zirconium diantimonide (P4/nmm, No. 129) | DFT (r2SCAN) | ρ(300 K): 37 micro-ohm cm
bct indium, biaxial ε∥ = -1.5%, (100) plane | DFT (r2SCAN) | ρ(300 K): 10 micro-ohm cm [lab value: unstrained In (I4/mmm): resistivity = 8.37 μΩ cm (293 K, handbook value)]
CaScS2 (R-3m, No. 166) | DFT (r2SCAN) | ρ(300 K): 24 micro-ohm cm
ZrNiCuAl (P-3m1, No. 164) | DFT (r2SCAN) | ρ(300 K): 29 micro-ohm cm